LDA (VWN) gives fcc Ni a DOS within ~0.2 eV of EF of 1.776 states/eV per atom, an average band velocity magnitude at EF of 2.713 10⁵ m/s, a spin polarization near EF of -79.83 % and a highest spin magnetic moment among all atomic sites of 0.646 Bohr magnetons. In the lab, Ni (Fm-3m) shows an ordered moment of 0.62 μB (for Ni, neutron scattering). DFT-PBE predicts that GaIn2BP4 in No. 6 has a calculated direct band gap of 0.210 eV. DFT-PBEsol predicts that Ru2RhNi in Pmmm has a DOS within ~0.2 eV of EF of 1.353 states/eV per atom and an average band velocity magnitude at EF of 3.270 10⁵ m/s. PBE0 gives K2BaSi4 in No. 46 (+2.4% uniaxial strain along [010]) a calculated bandgap energy of 2.33 eV. PBE+D3(BJ) gives InGa2AlO6 in No. 146 (-0.75% uniaxial strain along [1-100]) a calculated direct band gap of 3.137 eV. DFT-HSE06 gives rock-salt CrN in Fm-3m (remark: not the ground state) a magnetization M of 1.50 μ_B/atom. DFT-PBEsol predicts that Ga2TeSe in No. 123 (remark: doubtful) has a DOS within ~0.2 eV of EF of 0.439 states/eV per atom and an average band velocity magnitude at EF of 8.266 10⁵ m/s. DFT-PBE gives CdNiSe2 in R3m (-0.8% biaxial strain in the (0001) plane) a magnetization M of 0.23 μ_B/atom. DFT-PBE gives a 2D slab of Ga2SeS a me* of 0.19 m0. LAK gives Fe4PtNi5 in P2/m a DOS within ~0.2 eV of EF of 0.547 states/eV per atom, a spin polarization near EF of -53.64 % and a highest spin magnetic moment among all atomic sites of 3.089 Bohr magnetons. PBE+D3(BJ) gives Pt3S2Se4 in P-3m1 (-0.75% uniaxial strain along [11-20]) an a-axis length of 3.705 Å, a unit-cell edge length c of 14.39 Å, a calculated density of 9.416 g/cm3, a mean NN distance of 2.472 Å, a shortest bond length from Pt to its first coordination sphere of 2.431 Å and a maximum distance from Pt to its first-shell neighbors of 2.513 Å. PBEsol+D3(BJ) predicts that SrAl2Se4 in No. 66 (on the lattice of SrGa2Se4) (remark: doubtful) has a hole conductivity effective mass (directional harmonic mean) of 0.704 m0. DFT-PBE gives TaVN2 in No. 174 (-1% biaxial strain in the (0001) plane) an average volume per atom of 10.5 Å³/atom. PET-OMAD-S (machine-learned potential) predicts that SiO2 in No. 33 has an average volume per atom of 15.2 Å³/atom. In the lab, SiO2 (P3221) shows a volume of 12.56 Å³/atom (diffraction). DFT-PBEsol predicts that rock-salt LiCl has a polycrystalline shear modulus in the Voigt-Reuss-Hill approximation of 23.84 GPa, an isotropic Young's modulus in the Voigt–Reuss–Hill (VRH) scheme of 58.38 GPa, a stiffness matrix element C11 of 63.92 GPa, a stiffness matrix element C12 of 20.96 GPa and a stiffness matrix element C44 of 25.57 GPa. Measurements on it find a shear modulus of 19.23 GPa (rock salt, 295 K, Hill average of single-crystal constants, ultrasonic pulse), a Young's modulus of 47.97 GPa (NaCl structure, polycrystal, 298 K, Voigt-Reuss-Hill average of single-crystal constants, from single-crystal elastic constants), a C11 of 49.27 GPa (B1, single crystal, 298 K, adiabatic), a C12 of 22.23 GPa (NaCl type, single crystal, 299 K, adiabatic) and a C44 of 24.6 GPa (NaCl structure, single crystal, 298 K, adiabatic, ultrasonic). PET-OMat-S (machine-learned potential) predicts that Si2CGe in No. 8 (-2.4% biaxial strain in the (010) plane) has a strain energy per atom of 14.09 meV per atom and a mean in-plane stress σ∥ (positive = tensile) of -6.411 GPa. PET-OMat-S (machine-learned potential) predicts that TiSiO4 in Cmmm (-0.8% biaxial strain in the (010) plane) has a min. optical phonon freq. at Γ (imag. as negative) of 134.9 cm⁻¹. rev-vdW-DF2 predicts that PbCl2 in No. 186 (remark: without LO-TO splitting) has a top zone-centre optical mode of 188 cm⁻¹. DFT-r2SCAN gives a 2D slab of TaMo2S5Se a DOS within ~0.2 eV of EF of 0.297 states/eV per atom. DFT-PBE predicts that W3VS7Se in No. 156 (-2% biaxial strain in the (0001) plane) has a DOS within ~0.4 eV of EF of 0.180 states/eV per atom, a spin polarization near EF of -21.72 % and a highest spin magnetic moment among all atomic sites of 0.918 Bohr magnetons. DFT-PBE gives Al4N3P in No. 6 (+1% biaxial strain in the (001) plane) a strain energy per atom of 2.177 meV per atom and a mean in-plane stress σ∥ (positive = tensile) of 2.768 GPa. DFT-PBE gives Zn4AlVO8 in No. 10 (+2.4% uniaxial strain along [001]) a strain energy per atom of 2.938 meV per atom and a uniaxial stress (tension positive) of 4.172 GPa. SevenNet-0 (machine-learned potential) gives ZnSeO4 in F-43m a min. optical phonon freq. at Γ (imag. as negative) of -218.6 cm⁻¹. DFT-PBE gives HfGeO4 in No. 115 (remark: doubtful) a hole conductivity effective mass (directional harmonic mean) of 1.696 m0.